Ga3AlO6 (space group Cm, No. 8) (-1.5% isotropic strain within the (001) plane) was studied in PET-OMat-S (machine-learned potential), where its cell volume per atom equals 10.4 Å³/atom. anti-NiAs-type NbN (P63/mmc starting geometry) was studied in PET-OMat-S (machine-learned potential), where its cell volume per atom equals 10.9 Å³/atom. Measurements on it find a volume of 10.55 Å³/atom (diffraction). Within EAM (force field), L12 PtFe3 (space group Pm-3m, No. 221) is found to have a cell volume per atom of 11.9 Å³/atom. Measurements on it find a volume of 12.97 Å³/atom (diffraction). TaNbSb2O10 (space group Pm) was studied in PET-OMAD-S (machine-learned potential), where its cell volume per atom equals 13.8 Å³/atom. YSc2N3 (space group P-3m1, No. 164) (+2% isotropic strain within the (10-10) plane) was studied in DFT (PBEsol), where its cell volume per atom equals 12.6 Å³/atom. Within PET-OMAD-S (machine-learned potential), Ge2Bi2Te5 (space group Cm, No. 8) is found to have a cell volume per atom of 31.3 Å³/atom. Within DFT (PBEsol), ScTlSe2 (space group R-3m, No. 166) is found to have a cell volume per atom of 25.0 Å³/atom. La2TiBiO6 (space group P4/mmm, No. 123) was studied in DFT (PBE), where its cell volume per atom equals 15.1 Å³/atom.